First-principles data

ScV$_{2}$O$_{4}$ (space group I4$_{1}$/amd, #141); r²SCAN; average volume per atom 11.2 A^3/atom
Tc$_{2}$Co$_{3}$Al (space group Cmmm, #65), nonmagnetic calculation; r²SCAN; average volume per atom 12.0 A^3/atom
NiVF$_{6}$ (space group R$\bar{3}$, #148); r2SCAN+U; average volume per atom 12.0 A^3/atom
Ta$_{2}$CrB$_{2}$ (space group P4/mbm, #127); r²SCAN; average volume per atom 11.3 A^3/atom
Co2FeSi (space group Fm-3m); OFR2; average volume per atom 10.8 A^3/atom
KLiBaZnF$_{6}$ (space group F$\bar{4}$3m, #216); r²SCAN; average volume per atom 13.0 A^3/atom
AlSiO$_{3}$ (space group P$\bar{3}$1m, #162); PBE0; average volume per atom 10.7 A^3/atom
nickel oxyhydroxide (space group Cm, #8); r2SCAN+U+rVV10; average volume per atom 8.1 A^3/atom
Ag$_{2}$GaBS$_{4}$ (space group I$\bar{4}$, #82); r²SCAN; average volume per atom 18.8 A^3/atom
NaAgGa$_{2}$O$_{4}$ (space group P2$_{1}$, #4), nonmagnetic calculation; r²SCAN; average volume per atom 13.4 A^3/atom
AlRu$_{2}$O$_{6}$ (space group P321, #150); r²SCAN; average volume per atom 9.8 A^3/atom
FePd$_{6}$Au (space group P4/mmm, #123); r²SCAN; average volume per atom 15.0 A^3/atom
CsPt2S3 (space group R-3m); r²SCAN; average volume per atom 26.0 A^3/atom
Ba$_{4}$Zr$_{3}$O$_{10}$ (space group I4/mmm, #139); r²SCAN; average volume per atom 15.7 A^3/atom
AcBiSe (space group P4/nmm); r2SCAN+rVV10; average volume per atom 31.7 A^3/atom
YPdBi (space group P63/mmc), no spin; r²SCAN; average volume per atom 24.1 A^3/atom
Ca$_{2}$Zn$_{3}$Pb$_{6}$ (space group Cmcm, #63); r²SCAN; average volume per atom 26.9 A^3/atom
Sr$_{3}$CaRhO$_{6}$ (space group R$\bar{3}$c, #167); r²SCAN; average volume per atom 14.2 A^3/atom
orthorhombic gallium(III) selenide; r2SCAN+rVV10; average volume per atom 24.7 A^3/atom; vs measured: Ga2Se3 (Cc): volume = 24.56 Å³/atom (diffraction)
LiGeCl3 (space group R3c); r2SCAN+rVV10; average volume per atom 24.0 A^3/atom
CsCl-type ScCd; r²SCAN; average volume per atom 21.8 A^3/atom
NiPdSi$_{2}$ (space group Pmc2$_{1}$, #26); r²SCAN; average volume per atom 13.4 A^3/atom
K$_{2}$Cu(CO$_{3}$)$_{2}$ (space group Fdd2, #43); r2SCAN+U; average volume per atom 14.0 A^3/atom; vs measured: volume = 14.11 Å³/atom (diffraction)
Li$_{2}$SnSe$_{3}$ (space group Cc, #9); r²SCAN; average volume per atom 25.8 A^3/atom; vs measured: volume = 25.08 Å³/atom (173 K, diffraction)